According to r²SCAN, fluorite-type LaH2 in Fm-3m has a C44 of 51.51 GPa, a Drude ħω_p (rms average over x, y and z) of 3.966 eV, a bulk resistivity × MFP, directional mean of 17.41 10⁻¹⁶ Ω m², a ν (Hill average) of 0.258, a polycrystalline longitudinal sound velocity of 4.694 km s⁻¹ and a shear sound speed (polycrystalline) of 2.680 km s⁻¹. Experiment gives LaH2 (Fm-3m) a plasma energy of 3.88 eV (film, ellipsometry).

According to GGA-PBE, CsCl-type SrCd has a C44 of 19.92 GPa, a Drude ħω_p (rms average over x, y and z) of 4.786 eV, a bulk resistivity × MFP, directional mean of 14.84 10⁻¹⁶ Ω m², a ν (Hill average) of 0.236, a polycrystalline longitudinal sound velocity of 3.050 km s⁻¹ and a shear sound speed (polycrystalline) of 1.793 km s⁻¹.

At the GGA-PBE level, Al shows a C44 of 36.47 GPa and a highest Gamma-point phonon wavenumber of the calculated cell of 315.1 cm⁻¹. In the lab, it shows a C44 of 29 GPa (face-centred cubic, literature experiment).

According to GGA-PBEsol, alpha2-Ti3Al (at 3 GPa) has a C44 of 62.08 GPa, a ν (Hill average) of 0.294, a polycrystalline longitudinal sound velocity of 6.953 km s⁻¹, a shear sound speed (polycrystalline) of 3.758 km s⁻¹ and a Debye characteristic temperature from elastic data of 498.5 K. Experimentally, Ti3Al (P63/mmc) at ambient pressure has a C44 of 64.1 GPa (single crystal, rectangular parallelepiped resonance), a Poisson's ratio of 0.31 (polycrystal, 298 K) and a Debye temperature of 495 K (polycrystal, calorimetric, specific heat).

According to PET-OMAD-S (machine-learned potential), HgMg2S3 in P3m1 has a C44 of 14.62 GPa, a ν (Hill average) of 0.371, a polycrystalline longitudinal sound velocity of 4.376 km s⁻¹, a shear sound speed (polycrystalline) of 1.982 km s⁻¹ and a Debye characteristic temperature from elastic data of 232.5 K.

At the GGA-PBEsol level, MgAg2Al in Fm-3m shows a C44 of 65.16 GPa and a ν (Hill average) of 0.333.

According to r²SCAN, face-centered cubic K has a C44 of 2.64 GPa, a Drude ħω_p (rms average over x, y and z) of 4.242 eV, a bulk resistivity × MFP, directional mean of 22.96 10⁻¹⁶ Ω m² and a ν (Hill average) of 0.348. Experiment gives K (Im-3m) a plasma energy of 3.94 eV (from optical plasma edge, core polarisation neglected). Experiment gives K (bcc, Im-3m) a Poisson's ratio of 0.35 (polycrystal, derived from measured elastic moduli).

At the MACE-MPA-0 (machine-learned potential) level, Ga2Ge in I4/mcm shows a C44 of 8.32 GPa, a ν (Hill average) of 0.440, a polycrystalline longitudinal sound velocity of 3.254 km s⁻¹, a shear sound speed (polycrystalline) of 1.064 km s⁻¹ and a Debye characteristic temperature from elastic data of 133.0 K.

At the PET-OMAD-S (machine-learned potential) level, AlB2-type YB2 in P6/mmm shows a C44 of 153.9 GPa, a ν (Hill average) of 0.152, a polycrystalline longitudinal sound velocity of 8.107 km s⁻¹, a shear sound speed (polycrystalline) of 5.194 km s⁻¹ and a Debye characteristic temperature from elastic data of 745.6 K.

According to GGA-PBEsol, TiNbMoRh in F-43m has a C44 of 77.93 GPa, a Drude ħω_p (rms average over x, y and z) of 4.120 eV, a bulk resistivity × MFP, directional mean of 13.64 10⁻¹⁶ Ω m², a ν (Hill average) of 0.311, a polycrystalline longitudinal sound velocity of 6.180 km s⁻¹ and a shear sound speed (polycrystalline) of 3.235 km s⁻¹.

According to EAM (force field), Ti3W3Al2 in R32 has a C44 of 86.65 GPa, a ν (Hill average) of 0.344, a polycrystalline longitudinal sound velocity of 5.418 km s⁻¹, a shear sound speed (polycrystalline) of 2.639 km s⁻¹ and a Debye characteristic temperature from elastic data of 340.8 K.

According to PET-OMAD-S (machine-learned potential), CaZn5 in P6/mmm has a C44 of 45.14 GPa, a ν (Hill average) of 0.259, a polycrystalline longitudinal sound velocity of 4.510 km s⁻¹, a shear sound speed (polycrystalline) of 2.571 km s⁻¹ and a Debye characteristic temperature from elastic data of 332.9 K.

According to DFT-LDA, Li2CuGe in F-43m has a C44 of 81.64 GPa, a ν (Hill average) of 0.218, a polycrystalline longitudinal sound velocity of 5.340 km s⁻¹, a shear sound speed (polycrystalline) of 3.206 km s⁻¹ and a Debye characteristic temperature from elastic data of 456.1 K.

At the PET-OMAD-S (machine-learned potential) level, WMoC in I-4m2 shows a C44 of 111.1 GPa, a ν (Hill average) of 0.294, a polycrystalline longitudinal sound velocity of 5.956 km s⁻¹, a shear sound speed (polycrystalline) of 3.218 km s⁻¹ and a Debye characteristic temperature from elastic data of 463.9 K.

According to PET-OMat-S (machine-learned potential), HfTa2C3 in P-3m1 has a C44 of 218.7 GPa, a ν (Hill average) of 0.225, a polycrystalline longitudinal sound velocity of 6.235 km s⁻¹, a shear sound speed (polycrystalline) of 3.714 km s⁻¹ and a Debye characteristic temperature from elastic data of 540.5 K.

At the PET-OMAD-S (machine-learned potential) level, hcp Tc in P63/mmc shows a C44 of 114.2 GPa, a ν (Hill average) of 0.333, a polycrystalline longitudinal sound velocity of 5.969 km s⁻¹, a shear sound speed (polycrystalline) of 2.985 km s⁻¹ and a Debye characteristic temperature from elastic data of 413.6 K. Measurements on it find a Poisson's ratio of 0.31 (hcp), a longitudinal speed of sound of 6220 m/s (hcp, polycrystal, 298 K), a transverse speed of sound of 3270 m/s (hcp, polycrystal, 298 K) and a Debye temperature of 411 K (A3).

According to PET-OMat-S (machine-learned potential), GaB2N2P in P3m1 has a C44 of 33.61 GPa, a ν (Hill average) of 0.366, a Vickers hardness predicted by an empirical model of 8.056 GPa, a polycrystalline longitudinal sound velocity of 7.734 km s⁻¹, a shear sound speed (polycrystalline) of 3.559 km s⁻¹ and a Debye characteristic temperature from elastic data of 556.4 K.

According to SevenNet-l3i5 (machine-learned potential), Ti2RuAl in P4/mmm (on the lattice of Ti2RuCu) has a C44 of 34.09 GPa, a ν (Hill average) of 0.415, a polycrystalline longitudinal sound velocity of 5.881 km s⁻¹, a shear sound speed (polycrystalline) of 2.244 km s⁻¹ and a Debye characteristic temperature from elastic data of 308.7 K.

At the MACE-MPA-0 (machine-learned potential) level, TaVN2 in P-6m2 shows a C44 of 57.00 GPa, a ν (Hill average) of 0.320, a polycrystalline longitudinal sound velocity of 6.038 km s⁻¹, a shear sound speed (polycrystalline) of 3.109 km s⁻¹ and a Debye characteristic temperature from elastic data of 482.1 K.

According to PET-OMAD-S (machine-learned potential), BaPd2P2 in I4/mmm has a C44 of 59.76 GPa, a ν (Hill average) of 0.315, a polycrystalline longitudinal sound velocity of 4.688 km s⁻¹, a shear sound speed (polycrystalline) of 2.435 km s⁻¹ and a Debye characteristic temperature from elastic data of 307.5 K.

According to r²SCAN, half-Heusler HfNiSi has a C44 of 97.60 GPa, a ν (Hill average) of 0.255, a polycrystalline longitudinal sound velocity of 5.677 km s⁻¹, a shear sound speed (polycrystalline) of 3.254 km s⁻¹ and a Debye characteristic temperature from elastic data of 427.9 K.

At the PET-MAD-S 1.6 (machine-learned potential) level, NbRuPtAl in P4mm shows a C44 of 92.28 GPa, a ν (Hill average) of 0.352, a polycrystalline longitudinal sound velocity of 4.998 km s⁻¹, a shear sound speed (polycrystalline) of 2.386 km s⁻¹ and a Debye characteristic temperature from elastic data of 323.8 K.

At the r²SCAN level, Li in Fm-3m shows a C44 of 10.87 GPa, a Drude ħω_p (rms average over x, y and z) of 6.901 eV, a bulk resistivity × MFP, directional mean of 9.602 10⁻¹⁶ Ω m² and a ν (Hill average) of 0.318. As measured, Li (Im-3m) has a plasma energy of 6.4 eV (by fitting optical data). As measured, Li (bcc, Im-3m) has a Poisson's ratio of 0.36.

At the PET-OMAD-S (machine-learned potential) level, D022 TaAl3 in I4/mmm shows a C44 of 87.23 GPa, a ν (Hill average) of 0.224, a polycrystalline longitudinal sound velocity of 5.777 km s⁻¹, a shear sound speed (polycrystalline) of 3.444 km s⁻¹ and a Debye characteristic temperature from elastic data of 454.4 K.